formula  symmetry  case  theory  V/N [A^3/atom]  observed
AlCu  Cmmm  -  r²SCAN  14.9  AlCu (C2/m): volume 14.03 Å³/atom (diffraction)
As₂Ga₆P₃Sb  P-4m2, tetragonal  -  TM  22.1  -
Rb2CaCl2I2  I4/mmm  at 1.5 GPa  r²SCAN  35.7  -
Mo₃Se₄Te₄W  P3m1, trigonal  -  optB88-vdW  24.4  -